- Sn₂S₂SeTe (P3m1, #156): PBE+D3(BJ) (remark: doubtful) unit-cell parameter c 12.16 Å
- hexagonal-diamond Ge (P63/mmc), +3.6% biaxial strain in the (10-10) plane: DFT (PBEsol) unit-cell parameter c 6.834 Å, crystal density 4.995 g cm⁻³, average nearest-neighbor distance ⟨dNN⟩ 2.471 Å, shortest Ge–neighbor distance in the first coordination shell 2.471 Å, longest Ge bond length in the first coordination shell 2.542 Å, strain perpendicular to the (101̄0) plane -1.485 % [expt.: Ge (P63/mmc): a = 3.986, c = 6.577 Å (nanostructure, synchrotron X-ray diffraction); unstrained Ge (diamond, Fd-3m): density 5.3 g/cm³ (300 K)]
- RhCo (R3̄m, #166), uniaxially strained by +2% along [112̄0]: DFT (PBE) unit-cell parameter c 12.70 Å, crystal density 10.33 g cm⁻³, average nearest-neighbor distance ⟨dNN⟩ 2.616 Å, shortest Rh–neighbor distance in the first coordination shell 2.616 Å, longest Rh bond length in the first coordination shell 2.701 Å, average transverse strain -0.525 %
- ScNO₄ (I4̄, #82): DFT (PBEsol) (remark: doubtful) unit-cell parameter c 4.470 Å
- IrCoAl₂ (P4/mmm, #123), uniaxially strained by +0.8% along [100]: DFT (PBEsol) unit-cell parameter c 5.778 Å, crystal density 10.21 g cm⁻³, average nearest-neighbor distance ⟨dNN⟩ 2.502 Å, shortest Al–neighbor distance in the first coordination shell 2.476 Å, longest Al bond length in the first coordination shell 3.066 Å, average transverse strain -0.223 %
- W₄Se₃Te₅ (P3m1, #156): rev-vdW-DF2 (remark: doubtful) unit-cell parameter c 27.48 Å